DFT results

Task: estimate the PBEsol result for the La₅P₄Sb (100) surface in C2/m (t_film = 12.4 Å).
Answer: work function φ 2.80 eV

Task: estimate the PET-OMat-S (machine-learned potential) result for the Cu₃Sn (11-20) surface in P6₃/mmc (t_film = 11.0 Å).
Answer: γ_surf 0.96 J m⁻²

Task: estimate the HSE06 result for SrCaCo4N4 in I422.
Answer: formation enthalpy 0.02 eV per atom

Q: What does r²SCAN+rVV10 give for Mg₅Zr₃Ta in Imm2 (remark: doubtful: it includes the strain energy of another functional's geometry)?
A: The formation enthalpy is 0.07 eV per atom.

Q: What does HISS+SOC give for the (110) surface of LiScPdSn in F-43m (4.6 Å film)?
A: The valence band maximum below the vacuum level is 3.02 eV.

Q: What does r²SCAN+rVV10 give for the Zr₃CoGe₂ (001) surface in Pnma (t_film = 10.4 Å)?
A: The work function φ is 4.15 eV.

Q: What does r2SCAN give for Sb substituting for Sn (SbSn) in SnGe₂Si₅ in Amm2 (x_Sb = 12.5%)?
A: The unit-cell parameter a is 3.966 Å, the cell parameter along the b axis is 7.978 Å, the c is 11.31 Å, the average distance from the dopant site to its 4 nearest neighbors is 2.584 Å and the relative change in volume per atom is -0.044 %.

Q: What does HSE06+D3(BJ) give for Se substituting for S (site 3 of 4) in PtSTe in Pm (1 in 16) (remark: doubtful: it relaxed to a cell whose proportions differ from the given one's by over 8%)?
A: The density of states N(E) averaged over approximately E_F ± 0.4 eV is 0.246 states/eV per atom.

Q: What does PET-OMAD-S (machine-learned potential) give for the TaAu₅ (110) surface in P4/mmm (t_film = 8.2 Å)?
A: The γ_surf is 1.48 J m⁻².

Q: What does PBEsol give for Na2Te2AsPO10 in P1?
A: The volume is 13.9 Å3/atom.

Q: What does r²SCAN+rVV10 give for Fe substituting for Ti (6-fold site) in Ti4AlN3 in P63/mmc (12.5% Fe)?
A: The calculated E_LUMO − E_HOMO is 0.000 eV.

Q: What does HSE06 give for a neutral missing Ni atom (VNi) in Fe₂PtNi in I4/mmm (pure-element reservoirs, 32-atom supercell) (remark: doubtful: it includes the strain energy of another functional's geometry)?
A: The ΔE_f is 1.71 eV.

Task: estimate the MN12-SX result for I substituting for Br (IBr) in Cs₂PoCl₂Br₄ in I4/mmm (1 out of 16).
Answer: calculated largest energy gap near the Fermi level 3.444 eV and calculated E_LUMO − E_HOMO 3.444 eV

Q: What does HSE06 give for Pb₂Ti₄O₉F₂ in C2/m?
A: The calculated largest energy gap near the Fermi level is 3.743 eV and the calculated E_LUMO − E_HOMO is 3.743 eV.
In the lab, Pb2Ti4O9F2 (C2/m) shows a band gap of 3.0 eV (powder, UV-visible diffuse reflectance).

Task: estimate the PBEsol result for the Ti₂Mn₃Si (10-10) surface in P6₃/mmc (t_film = 4.1 Å).
Answer: γ_surf 3.04 J m⁻²

Task: estimate the PBEsol result for Ge3SnSi4 in Cm.
Answer: volume 22.5 Å3/atom

Task: estimate the r2SCAN result for Re substituting for Ca (ReCa) in calcium oxide (CaO) (1 out of 16).
Answer: unit-cell parameter a 4.750 Å and relative change in volume per atom -2.756 %

Q: What does r2SCAN give for Zn substituting for Sn (ZnSn) in Sr2PbO4-type cadmium stannate (1 out of 4)?
A: The net μ_spin per cell is 2 Bohr magnetons and the largest local spin magnetic moment μ_spin is 0.285 Bohr magnetons.

Q: What does HSEsol give for the Mg₃Y₂ (110) surface in P4/mmm (t_film = 7.9 Å)?
A: The density of states N(E) averaged over approximately E_F ± 0.2 eV is 0.802 states/eV per atom.

Task: estimate the r2SCAN result for LaPtAl in Pnma.
Answer: unit-cell parameter a 7.300 Å, cell parameter along the b axis 4.570 Å and c 7.831 Å

Q: What does PBEsol give for a (010) film of LaNi2Zn5 (about 7 Å thick (on the ordered crystal's own axes), with Cd for the outermost Zn)?
A: The work function φ is 3.77 eV.

Task: estimate the r2SCAN result for P substituting for Se (PSe) in Sn₃Ge₄SeTe₆ in R3m (1 out of 4).
Answer: unit-cell parameter a 4.239 Å, c 78.82 Å, average distance from the dopant site to its 6 nearest neighbors 2.870 Å and relative change in volume per atom -1.165 %

Q: What does r2SCAN give for P substituting for O (site 4 of 4) in CaGe2O5 in Pbam (1 in 20)?
A: The calculated largest energy gap near the Fermi level is 1.085 eV and the calculated E_LUMO − E_HOMO is 1.085 eV.

Q: What does r2SCAN give for the (010) surface of Cu2SiSe3 in Cc (5.8 Å film)?
A: The γ_surf is 0.31 J m⁻².